1. FeNiSe (P-3m1, trigonal): rSCAN net magnetic moment μ 1.16 Bohr magnetons per atom
2. Hg5Zn2Te7 (R-3m, rhombohedral): BEEF-vdW (remark: doubtful) average DOS within approximately ±0.4 eV of the Fermi level 0.505 states/eV per atom
3. calcite-type manganese carbonate, under uniaxial strain of +2% in the [0001] direction: PBEsol net magnetic moment μ 0.00 Bohr magnetons per atom
4. Pb2CdS2Se (C2/m, monoclinic): r2SCAN V/N 25.5 Å^3/atom
5. 1T-vanadium ditelluride, (0001) in-plane biaxial strain of -3%: r2SCAN+rVV10 net magnetic moment μ 0.45 Bohr magnetons per atom
6. Sr2Pt4Si3 (I-4m2): r2SCAN average DOS within approximately ±0.2 eV of the Fermi level 0.552 states/eV per atom
7. La2RhNiB2N2 (P-4m2): r2SCAN heat of formation -1.16 eV atom⁻¹
8. RbNa5As2 (Immm), -1% biaxial strain in the (010) plane: PBEsol strain energy E_s 1.008 meV atom⁻¹, mean in-plane stress σ_∥ (positive = tensile) -0.368 GPa
9. CuBS2 (I-42d): DD-r2SCANH calculated smallest direct gap 2.721 eV; vs experimental value: band gap 3.61 eV (powder, UV-Vis diffuse reflectance)
10. Ti2NiAl2 (R3m, rhombohedral): r2SCAN average DOS within approximately ±0.2 eV of the Fermi level 0.754 states/eV per atom
11. Zr4AlCdC2 (P-6m2, hexagonal): PET-MAD-S 1.6 (machine-learned potential) compression modulus 110 GPa
12. Hf4Pd2AgAu5 (I4mm), I4mm order with 50% unlike pairs: PBEsol heat of formation -0.68 eV atom⁻¹